Calculated properties

When trigonal SSe9Sn3W2 (P3m1, No. 156) is calculated with r2SCAN+rVV10, the electronic density of states near the Fermi level (within about 0.4 eV) is 0.261 states/eV per atom.
When Ba3Fe2CuO8 (Pmmm) is calculated with DFT-r2SCAN, the electronic density of states near the Fermi level (within about 0.4 eV) is 0.169 states/eV per atom, the spin polarisation of the electronic states near the Fermi level is 23.53 % and the largest atomic spin magnetic moment is 3.512 Bohr magnetons.
We ran EAM (force field) on tetragonal Mo2Ni (I4/mcm, No. 140) ((001) in-plane biaxial strain of -1.6%) and found that its E(ε) − E(0) is 10.77 meV per atom and its average in-plane normal stress (+ tensile, − compressive) is -7.665 GPa.
When Zr6MnNi (I4/mmm) is calculated with DFT-r2SCAN, the electronic density of states near the Fermi level (within about 0.2 eV) is 1.154 states/eV per atom.
When trigonal CCr4Ge2N (P-3m1, No. 164) (ferromagnetic) is calculated with DFT-PBEsol, the mean atomic volume is 10.8 Å^3/atom.
We ran DFT-PBEsol on orthorhombic Co4Cu3Ni5 (Pmm2, No. 25) (under an applied pressure of 10 GPa) and found that its mean atomic volume is 10.2 Å^3/atom.
We ran PBEsol+DMFT on cubic GaMo (Pm-3m, No. 221) and found that its calculated band-gap energy is 0.00 eV.
We ran DFT-PBEsol on orthorhombic GaNOZn (Pca21, No. 29) (-3% axial strain in the [100] direction) and found that its calculated band-gap energy is 1.17 eV.
When orthorhombic CrO4Pd (Cmmm, No. 65) (up-up-down magnetic order) is calculated with rMS-RPBEl, the net spin moment is 0.11 μB per atom.
When Sr2Al2Se5 (Ima2) is calculated with DFT-r2SCAN, the mean atomic volume is 26.5 Å^3/atom.
We ran DFT-HSE06 on triclinic CaGa2SSe3 (P1, No. 1) and found that its mean atomic volume is 26.4 Å^3/atom.
When orthorhombic Ni3Pd3V2 (Fmmm, No. 69) is calculated with MACE-MPA-0 (machine-learned potential), the mean atomic volume is 13.3 Å^3/atom.
When RbNaTa2O6 (Amm2) is calculated with r2SCAN+rVV10, the calculated band-gap energy is 2.63 eV.
We ran DFT-HSE06 on TiNbSb (I4mm) and found that its second-order elastic constant C13 is 91.79 GPa, its second-order elastic constant C33 is 340.2 GPa, its second-order elastic constant C44 is 85.91 GPa, its VRH Poisson's ratio is 0.258, its aggregate compressional wave velocity VP is 5.886 km/s and its polycrystalline transverse sound velocity is 3.363 km/s.
We ran MACE-MPA-0 (machine-learned potential) on tetragonal Ca2FeO6Ta (P4/mmm, No. 123) (remark: without LO-TO splitting) and found that its maximum zone-center phonon frequency (no LO-TO splitting) is 723 1/cm.
We ran RPA@r2SCAN on GeWS2Se2 (P-3m1) and found that its heat of formation is -0.35 eV atom⁻¹.
When PdPt3In4 (Im-3m) is calculated with DFT-PBEsol, the mean atomic volume is 17.4 Å^3/atom.
When tetragonal Ag2Al5Ti (I4/mmm, No. 139) is calculated with DFT-HSE06, the lowest zone-centre optic mode frequency (negative when imaginary) is 88.10 1/cm.
We ran HSE06+D3(BJ) on HfZrTaS6 (R3) (on the lattice of HfZrTaSe6) and found that its calculated band-gap energy is 0.00 eV.
We ran DFT-r2SCAN on CsClF2 (R-3m) and found that its conduction-band effective mass is 1.64 mₑ.
When orthorhombic Co2Hf3Ru2Si5 (Pmm2, No. 25) is calculated with DFT-PBEsol, the heat of formation is -0.61 eV atom⁻¹.
We ran WC on hexagonal CrIr6Ti (P-6m2, No. 187) and found that its electronic density of states near the Fermi level (within about 0.2 eV) is 0.527 states/eV per atom.
In the lab, Eu4OSb2 (I4/mmm) shows a = 4.919, c = 17.124 Å. We ran DFT-PBEsol on tetragonal Eu4OSb2 (I4/mmm, No. 139) and found that its lattice parameter a is 4.765 Å, its unit cell dimension c is 16.49 Å, its ρ_calc is 7.692 g/cm^3 and its nearest-neighbor distance averaged over all atoms is 2.724 Å.
As measured, Ca3WO6 (P21/c) at ambient pressure has a volume of 12.91 Å³/atom (diffraction). When Ca3WO6 (P21/c) (at 1.5 GPa) is calculated with DFT-r2SCAN, the mean atomic volume is 12.8 Å^3/atom.
We ran DFT-r2SCAN on tetragonal AlIrO4 (I41md, No. 109) and found that its electronic density of states near the Fermi level (within about 0.4 eV) is 0.297 states/eV per atom.
We ran mBJ on monoclinic CrH6Na3 (C2/m, No. 12) and found that its largest atomic spin magnetic moment is 2.846 Bohr magnetons and its median optical transition energy E_med is 8.458 eV.
We ran HSEsol on tetragonal AgMoPd2 (P4/mmm, No. 123) (under an applied pressure of 16 GPa) and found that its mean atomic volume is 14.4 Å^3/atom.
When rhombohedral Al4C3 (+2.25% [0001]/[11-20] shear strain) is calculated with DFT-PBEsol (remark: doubtful), the conduction-band effective mass is 0.35 mₑ.
Measurements on O6V2Zn (C2/m) find a = 9.245, b = 3.528, c = 6.573 Å (powder XRD, on the paper's own axes). Measurements on O6V2Zn (C2) find a density of 4350 kg/m³. We ran DFT-r2SCAN on brannerite-type O6V2Zn (C2/m, No. 12) and found that its lattice parameter a is 9.260 Å, its length of lattice vector b is 3.495 Å, its unit cell dimension c is 6.574 Å, its ρ_calc is 4.431 g/cm^3, its nearest-neighbor distance averaged over all atoms is 1.746 Å and its conventional-cell β is 112.0 deg.
When Ag3AlS4 (Pc) is calculated with PET-OMat-S (machine-learned potential), the arithmetic mean of the Voigt and Reuss shear moduli is 10.68 GPa, the Hill-averaged Young's modulus is 30.16 GPa, the ω_max(Γ) of the simulation cell is 410.4 1/cm, the energy relative to the I-42m ordering is 6.952 meV per atom, the VRH Poisson's ratio is 0.412 and the aggregate compressional wave velocity VP is 4.016 km/s.
We ran DFT-PBEsol on orthorhombic Al5Mn3 (Cmmm, No. 65) ((001) in-plane biaxial strain of -0.75%) and found that its mean atomic volume is 13.3 Å^3/atom.
We ran DFT-PBEsol on FePt3Ni4 (Immm) and found that its electronic density of states near the Fermi level (within about 0.2 eV) is 1.112 states/eV per atom, its spin polarisation of the electronic states near the Fermi level is -55.29 % and its largest atomic spin magnetic moment is 3.017 Bohr magnetons.